{"compound": "Nb4AlC3 MAX phase", "observed": "a = 3.13, c = 24.121 Å (powder, X-ray diffraction)", "method": "BEEF-vdW", "a-axis length [Å]": 3.147, "c-axis length [Å]": 24.338}
{"compound": "tetragonal CsAuCl3 perovskite", "space_group": "I4/mmm", "method": "HSE06+D3", "heat of formation [eV per atom]": -1.2}
{"compound": "Rb2CuCl4", "space_group": "Cmce, No. 64", "method": "r²SCAN+rVV10", "magnetic moment per atom [μB/atom]": 0.1}
{"compound": "AlB2-type MgB2", "observed": "bulk modulus 151 GPa (X-ray powder diffraction in diamond anvil cell)", "method": "revPBE+D3", "bulk modulus [GPa]": 158}
{"compound": "Heusler Pd2HfAl", "method": "HSEsol", "cell volume per atom [Å³/atom]": 16}
{"compound": "KSb", "space_group": "P21/c, No. 14", "system": "r2SCAN+rVV10 optimized structure", "observed": "band gap 0.9 eV", "method": "evGW0", "calculated minimum direct band gap [eV]": 1.72}
{"compound": "Cs2SO4", "space_group": "Pnma, No. 62", "observed": "a = 8.239, b = 6.256, c = 10.937 Å (diffraction, on the paper's own axes)", "method": "DFT (PBE)", "a-axis length [Å]": 8.482, "c-axis length [Å]": 11.183}
{"compound": "GdB6", "space_group": "Pm-3m, No. 221", "observed": "volume 9.93 Å³/atom (diffraction)", "method": "B3LYP", "cell volume per atom [Å³/atom]": 10}
{"compound": "cubic V3Si", "method": "DFT (r2SCAN)", "E_coh [eV per atom]": 5.16}
{"compound": "langasite-type Sr3Ga3TaSi2O14", "method": "HSEsol", "calculated electronic band gap [eV]": 5.9}
{"compound": "K2Mo2O7", "space_group": "P-1", "method": "revPBE+D3", "a-axis length [Å]": 7.019, "length of lattice vector b [Å]": 7.306, "c-axis length [Å]": 7.644, "lattice angle α [°]": 81.69, "unit-cell angle β [°]": 69.41, "unit-cell parameter γ [°]": 86.17}
{"compound": "Cs2In2(Te4O10)(TeO3)2", "space_group": "P-1, No. 2", "method": "rev-vdW-DF2", "a-axis length [Å]": 5.842, "length of lattice vector b [Å]": 7.767, "c-axis length [Å]": 11.274, "lattice angle α [°]": 79.55, "unit-cell angle β [°]": 89.37, "unit-cell parameter γ [°]": 69.03}
{"compound": "Ni3Ti-type ZrPd3", "observed": "formation enthalpy -338 kJ/mol", "method": "PET-OMATPES (a learned potential that was trained on r²SCAN), at its own relaxed structure and not DFT's", "heat of formation [eV per atom]": -0.8}
{"compound": "Ca5(BO3)3F", "space_group": "Cm, No. 8", "method": "r²SCANh", "heat of formation [eV per atom]": -3.2}
{"compound": "stibnite Sb2S3", "space_group": "Pnma, No. 62", "observed": "bulk modulus 26.9 GPa (pressure-volume equation of state)", "method": "r²SCAN, Reuss's bound, as under hydrostatic pressure", "bulk modulus [GPa]": 16}
{"compound": "CsCl-type YIr", "observed": "a = 3.4 Å (diffraction)", "method": "BEEF-vdW", "a-axis length [Å]": 3.443}
{"compound": "rock-salt LaP", "space_group": "Fm-3m", "observed": "volume 27.34 Å³/atom (diffraction)", "method": "HSE06+D3", "cell volume per atom [Å³/atom]": 26}
{"compound": "rutile SnO2", "space_group": "P42/mnm", "observed": "electronic permittivity 4.05 (average over crystal directions)", "method": "PBE0", "electronic contribution to the dielectric constant": 3.87}
{"compound": "Ba2GdInSe5", "space_group": "Cmc21, No. 36", "method": "BLYP", "heat of formation [eV per atom]": -1.7}
{"compound": "MnWO4", "space_group": "P2/c, No. 13", "observed": "highest zone-centre phonon 885 cm⁻¹ (wolframite, 298 K, highest Raman-active mode, Ag; infrared modes not listed, Raman spectroscopy)", "method": "vdW-DF-cx", "remark": "without LO-TO splitting", "highest optical phonon frequency at Γ [1/cm]": 788}
{"compound": "CsCl-type ScAl", "method": "MACE-MPA-0 (a learned potential that was trained on PBE), at its own relaxed structure and not DFT's", "heat of formation [eV per atom]": -0.4}
{"compound": "GaV4S8", "space_group": "F-43m", "observed": "saturation moment per atom 0.062 μB", "method": "DFT (PBEsol)", "magnetic moment per atom [μB/atom]": 0.0}
{"compound": "CsTmZnTe3", "space_group": "Cmcm, No. 63", "system": "r2SCAN+rVV10 optimized structure", "method": "G0W0@PBE", "remark": "4f levels left out", "calculated electronic band gap [eV]": 2.5}
{"compound": "Ba3Bi2TeO9", "space_group": "P-3c1, No. 165", "system": "at the r²SCAN equilibrium geometry", "method": "r²SCAN0", "calculated minimum direct band gap [eV]": 4.21}
{"compound": "ThSi", "space_group": "Pnma", "observed": "formation enthalpy -0.663 eV/atom (298 K)", "method": "BEEF-vdW, with its ensemble's spread", "heat of formation [eV per atom]": -0.7}
{"compound": "pyrite-type OsSe2", "observed": "formation enthalpy -28.7 kcal/mol (298 K)", "method": "vdW-DF3-opt2", "heat of formation [eV per atom]": -0.2}
{"compound": "perovskite YTiO3", "space_group": "Pnma, No. 62", "observed": "saturation moment per atom 0.168 μB (orthorhombic GdFeO3-type perovskite, single crystal, 5 K, SQUID magnetometry)", "method": "rev-vdW-DF2", "magnetic moment per atom [μB/atom]": 0.2}
{"compound": "BaLa2In2Se7", "space_group": "Pbam, No. 55", "method": "r²SCAN0", "calculated minimum direct band gap [eV]": 2.57}
{"compound": "BaIn2O4", "space_group": "P21/c, No. 14", "method": "revPBE+D3", "a-axis length [Å]": 10.470, "length of lattice vector b [Å]": 5.887, "c-axis length [Å]": 14.548, "unit-cell angle β [°]": 109.82}
{"compound": "PdPb2", "space_group": "I4/mcm, No. 140", "observed": "a = 6.849, c = 5.833 Å (CuAl2 type, X-ray diffraction)", "method": "r²SCAN+rVV10", "a-axis length [Å]": 6.885, "c-axis length [Å]": 5.862}
{"compound": "NaCl-type KI", "observed": "zone-centre TO phonon 101 cm⁻¹ (cubic)", "method": "DFT (PBEsol)", "νTO(Γ) [1/cm]": 99.1}
{"compound": "rock-salt CsH", "observed": "volume 32.40 Å³/atom (diffraction)", "method": "rVV10", "cell volume per atom [Å³/atom]": 31}